Crystal	Symmetry	System	Theory	Result	observed
orthorhombic Hf₃Si₃N₈	Imm2	4 GPa	r2SCAN	longest Hf bond length in the first coordination shell 2.211 angstrom; relative volume change -1.743 %	-
hexagonal TaSi₂	-	-	PET-OMAD-S (machine-learned potential)	K0 179 GPa	bulk modulus 192.5 GPa (295 K, resonant ultrasound spectroscopy)